Computed values

C₅Cl₃MnO₅Sn (P2₁/c), biaxially strained by +2% in the (001) plane by r²SCAN+rVV10 -> lattice parameter along the a axis 14.07 Å, unit-cell parameter b 13.19 Å, c-axis length 12.65 Å, calculated density 2.394 g/cc, avg. NN distance rNN 1.507 Å, shortest bond length from Mn to its first coordination sphere 1.820 Å; vs measured: C5Cl3MnO5Sn (P21/c): a = 14.1, b = 13.38, c = 13.27 Å (crystal structure determination, on the paper's own axes)
NbPt3 (Pmmn), -0.5% biaxial strain in the (100) plane by DFT-r2SCAN -> average volume per atom 15.6 Å³/atom; vs measured: unstrained NbPt3 (P21/m): volume = 15.35 Å³/atom (diffraction)
Ag₅Mg₃ (C2/m) by DFT-r2SCAN -> average DOS within approximately ±0.2 eV of the Fermi level 0.278 states/eV per atom
ZrIr₂Au (P4/mmm), uniaxial strain ε = -1% along [001] by DFT-HSE06 -> average DOS within approximately ±0.2 eV of the Fermi level 0.530 states/eV per atom, average band velocity magnitude at EF 5.264 10⁵ m/s
NbCr₄Al₃ (P4/mmm) by DFT-r2SCAN -> average DOS within approximately ±0.2 eV of the Fermi level 0.364 states/eV per atom, spin polarization near the Fermi level -57.44 %, GH 96.14 GPa, Young's modulus E in the Hill approximation 232.4 GPa, C11 226.5 GPa, C12 88.21 GPa
Sc₃RhGaAl₂SnGe (Pm) by rev-vdW-DF2 -> average DOS within approximately ±0.4 eV of the Fermi level 0.365 states/eV per atom
CoCrSb (Pnma) by DFT-HSE06 (remark: doubtful: it relaxed to a cell whose proportions differ from the given one's by over 8%) -> net magnetic moment μ 0.66 μB/atom
YRu₂Cd₃ (P6/mmm) by WC -> average DOS within approximately ±0.2 eV of the Fermi level 1.044 states/eV per atom